First-principles data

According to MACE-MPA-0 (machine-learned potential), Sn2GeSi (Pmm2) (+1% uniaxial strain along [001]) has a volume of 28.1 Å³ per atom.

According to PBE+D3(BJ), Sn3Se4Te2 (P-3m1) (biaxial ε_∥ = -1%, (0001) plane) has a volume of 26.7 Å³ per atom.

According to DFT-PBEsol, VO2 (I4/mmm) (+3% uniaxial strain along [001]) has a volume of 23.1 Å³ per atom. Experimentally, unstrained VO2 (P21/c) has a volume of 9.79 Å³/atom (diffraction).

According to DFT-r2SCAN, antiperovskite InY3C has a volume of 23.8 Å³ per atom.

At the DFT (LDA) level, Zr2HfCo6Si6 (C2/m) (uniaxially strained by -1.5% along [100]) shows a volume of 12.7 Å³ per atom.

According to DFT-PBEsol, TiHfGeSi3 (C2) (uniaxially strained by -0.5% along [100]) has a volume of 15.2 Å³ per atom.

According to PBE+D3(BJ), BiPF10 (P-1) has a volume of 14.9 Å³ per atom.

At the DFT-PBEsol level, Al4PAs3 (Pc) shows a volume of 22.3 Å³ per atom.

At the MACE-MPA-0 (machine-learned potential) level, Ge5SiN8 (R-3m) shows a volume of 9.9 Å³ per atom.

At the AM05 level, wurtzite InN (P6_3mc) shows a volume of 15.9 Å³ per atom. When InN (P63mc) is measured, the volume is 15.39 Å³/atom (diffraction).

According to DFT-PBEsol, GaLiO2 (P4/mmm) has a volume of 8.3 Å³ per atom. Experiment gives GaLiO2 (Pna21) a volume of 10.75 Å³/atom (diffraction).

According to DFT-PBE, V2CaAs2 (P-3m1) (biaxial ε_∥ = +0.75%, (0001) plane) has a volume of 19.9 Å³ per atom.

At the DFT-PBE level, InCdAlO4 (R3m) shows a volume of 12.7 Å³ per atom.

At the PET-OMAD-S (machine-learned potential) level, Pt3PdGe4 (Pm) (+2% uniaxial strain along [010]) shows a volume of 16.1 Å³ per atom.

At the DFT-r2SCAN level, Ta3Hf2C5 (C2/m) shows a volume of 11.6 Å³ per atom.

According to DFT-PBEsol, Sr2BiNbO6 (Pmm2) (at 12 GPa) has a volume of 14.3 Å³ per atom.

At the DFT-PBE level, PrRh3C2 (P6/mmm) shows a volume of 13.0 Å³ per atom.

At the DFT-PBEsol level, Hf2TiSiO8 (I-4m2) shows a volume of 11.3 Å³ per atom.

At the DFT-PBEsol level, PbSi3Ge4 (P3m1) shows a volume of 23.5 Å³ per atom.

At the MACE-MPA-0 (machine-learned potential) level, VNbTi2N4 (R3m) (biaxial ε_∥ = -3%, (10-10) plane) shows a volume of 9.4 Å³ per atom.

According to r2SCAN+D3(BJ), W2MoReS8 (P-6m2) has a volume of 17.9 Å³ per atom.

According to SevenNet-l3i5 (machine-learned potential), NbLaSr2O6 (P4/mmm) has a volume of 16.4 Å³ per atom.

At the MACE-MPA-0 (machine-learned potential) level, MgZnO2 (Ima2) (+2.25% uniaxial strain along [010]) shows a volume of 12.4 Å³ per atom.

At the DFT-PBEsol level, NbFePb2O6 (P4/mmm) shows a volume of 12.4 Å³ per atom.